Nd₂NiO₄ (I4/mmm, #139); HSE06; largest spin moment on one atom: 2.810 μB; vs experiment: Nd2NiO4 (P42/ncm): ordered moment 3.2 μB (for Nd, at 1.5 K, by neutron diffraction, on a polycrystal)
cuprite (Cu₂O), P incorporated on the O sublattice (PO), on 1 of 8 sublattice sites; r2SCAN+D3(BJ); largest spin moment on one atom: 0.059 μB
KLiMnO₂ (C2/m, #12); RPBE; largest spin moment on one atom: 4.312 μB
F₆K₂Rh (P3̄m1, #164); r2SCAN; largest spin moment on one atom: 0.587 μB
ClINi (R3m, #160), 2D form, layer count 2; r2SCAN+rVV10; largest spin moment on one atom: 1.458 μB
Cl₃Fe, 2D form; PBEsol (remark: not the ground state); largest spin moment on one atom: 3.809 μB
BrCdCl₃Mn, 2D form; WC; largest spin moment on one atom: 4.373 μB
NbO₄V (I4₁md, #109), (110) slab, t_film = 4.7 Å; PBEsol; largest spin moment on one atom: 1.284 μB
monoclinic HfO₂ (P2₁/c, #14), N incorporated on the O sublattice (NO) (4-fold site), with 6.25% nitrogen; r2SCAN (remark: doubtful); largest spin moment on one atom: 0.502 μB
MnSnCl6 (R3), sheet, 1 layer; PBE; largest spin moment on one atom: 4.355 μB
Al₂NiO₄ (Fddd, #70); r2SCAN; largest spin moment on one atom: 1.583 μB
F₄PbSn (C222₁, #20), In incorporated on the Sn sublattice (InSn), on 1 of 4 sublattice sites; PBEsol; largest spin moment on one atom: 0.139 μB